Simulation summary

r²SCAN predicts that SnMgTeO6 [P-31c, trigonal] has a high-frequency edge of the phonon DOS of 734 1/cm, a highest zone-centre LO frequency of 734 1/cm, a first moment of the normalized phonon density of states of 401 1/cm, a Debye temperature θD from the average phonon frequency of 770 K, a largest gap in the phonon spectrum of 44 1/cm and a phonon zero-point energy EZP of 74.6 meV/atom. r²SCAN predicts that GaCu2BS4 [I-4, tetragonal] (T/K = 300) has a lattice heat conductivity of 6.9 W m⁻¹ K⁻¹, a kL (no isotope scattering) of 7.0 W m⁻¹ K⁻¹, a lattice contribution to the thermal conductivity with 100 nm grains of 3.3 W m⁻¹ K⁻¹, a phononic thermal diffusivity of 3.2 mm²/s, a CV/V of 2.14 MJ/(m³ K) and a heat-capacity-weighted phonon–phonon linewidth in per cent of frequency of 1.9. r2SCAN+U predicts that post-perovskite Fe2O3 [Cmcm] (remark: without LO-TO splitting) has a highest-frequency Γ mode without LO–TO splitting of 625 1/cm. In experiments on Fe2O3 (corundum-type alpha, R-3c), the highest zone-centre phonon is 614 cm⁻¹ (powder, Raman). r²SCAN predicts that Hf3Ge [P4_2/n, tetragonal] (T/K = 300) has an upper cut-off frequency enclosing 50% of the integrated spectral thermal conductivity κ(ω) for 100 nm grains of 50 1/cm and an upper cut-off frequency enclosing 90% of the integrated spectral thermal conductivity κ(ω) for 100 nm grains of 106 1/cm.